crystal	symmetry	case	lab value	theory	remark	result
SrO2	C2/c	-	SrO2 (I4/mmm): volume = 13.76 Å³/atom (diffraction)	r²SCAN	-	volume per atom 15.1 A^3/atom
Ta-Co-Al compound TaCo2Al5	I4/mmm	-	-	EAM (force field)	doubtful: it relaxed to a cell whose proportions differ from the given one's by over 8%	volume per atom 15.1 A^3/atom
GeHfO3	Pm-3m	at 12 GPa	-	TASK	-	computed energy band gap 2.45 eV
Co6NiTa2Ti2	P3m1	-	-	GGA-PBEsol	-	formation enthalpy -0.21 eV atom⁻¹
TiVAl	I4mm	-	-	optB88-vdW	-	magnetic moment 0.20 μB/atom
Fe-Co-Pt compound FeCo9Pt2	P3m1	-	-	r²SCAN	-	DOS near EF (about ±0.4 eV) 0.749 states/eV per atom; electron spin polarization in an energy window around EF -63.59 %; maximum site-projected spin moment 2.971 Bohr magnetons
V-Sn compound V2Sn	Cmcm	-	-	GGA-PBEsol	doubtful: the cells may differ in a second way, such as a distortion that only some of them made, so their differences needn't come from the stated change	formation enthalpy -0.06 eV atom⁻¹
CsHI2	I4/mcm	-	-	GGA-PBEsol	-	bulk modulus 9 GPa